First-principles data

| compound | space group | system | method | remark | result | measured |
|---|---|---|---|---|---|---|
| WSiC2 | P3m1 | N substituting for C (next to 3 Si and 1 W), 1 in 16 | AM05 | - | density of states within about 0.4 eV of the Fermi level 0.329 states/eV per atom | - |
| AlBN₂ | #115 | - | PET-OMAD-S (machine-learned potential) | - | highest zone-centre vibration of the computed cell 922.1 cm⁻¹ | - |
| CaRuN₂ | #160 | - | GGA-PBE | - | lattice constant a 3.367 Å; lattice constant c 17.85 Å | - |
| GeTe | - | 2D sheet | BLYP | - | ionization energy 3.7 eV | - |
| hexagonal GeSb₄Te₇ | - | neutral Sb-on-Te antisite defect (site 2 of 4), 36-atom cell, μi = μi(pure element) | rev-vdW-DF2 | - | formation energy 0.5 eV | - |
| NiClI | R3m | sheet, 2 layers | PBE+D3(BJ) | doubtful | work function 4.7 eV | - |
| MgCo₆Si₂Ge₄ | #187 | - | PET-OMat-S (machine-learned potential) | - | shear modulus (Hill average) 84.13 GPa; Young's modulus (Hill average) 214.9 GPa; highest zone-centre vibration of the computed cell 395.0 cm⁻¹ | - |
| 2H-WTe₂ | #194 | 2D sheet, 2-layer slab | PBE0@PBE | - | theoretical band gap 2.1 eV | WTe2 (1T' monolayer, Pmn21): band gap = 0.06 eV (monolayer, film, ARPES) |
| defect stannite HgIn₂Te₄ | - | - | r2SCAN meta-GGA | - | shear modulus (Hill average) 14.12 GPa; Young's modulus (Hill average) 36.01 GPa; elastic constant C11 39.42 GPa; elastic constant C12 25.32 GPa; elastic constant C13 18.83 GPa; elastic constant C33 36.56 GPa | C11 = 43.1 GPa (defect stannite, single crystal, ultrasonic pulse superposition), C12 = 25.4 GPa (defect stannite, single crystal, ultrasonic pulse superposition), C13 = 21.8 GPa (defect stannite, single crystal, 77 K or room temperature, ultrasonic pulse superposition), C33 = 44.7 GPa (defect stannite, single crystal, 77 K or room temperature, ultrasonic pulse superposition) |
| C15 Mg2La | Fd-3m | Cd substituting for Mg, 1 in 16 | SCAN | doubtful: it includes the strain energy of another functional's geometry | substitution energy -0.7 eV | - |
| CdHgSTe (11-20) surface | #156 | d_slab = 4.4 Å | SevenNet-l3i5 (machine-learned potential) | - | surface energy 0.1 J/m² | - |
| tetragonal SrHfO₃ (100) surface | - | d_slab = 11.4 Å | WC | - | ionization energy 6.1 eV | - |
| TlPF₆ | #166 | Cd dopant on a Tl site, at a (0001) biaxial strain of -1% (ordered structure's axes), site fraction 1/4 | PET-OMat-S (machine-learned potential) | - | substitution energy 2.1 eV | - |
| Co₂Pd (001) surface | #71 | d_slab = 4.0 Å | GGA-PBEsol | - | surface energy 2.8 J/m² | - |
| AlB7N8 | Cm | - | GGA-PBE | - | lattice constant a 11.54 Å; lattice constant b 2.628 Å; lattice constant c 8.752 Å | - |
| HfNbN2 | P-6m2 | - | r2SCAN meta-GGA | - | volume 11 Å³ per atom | - |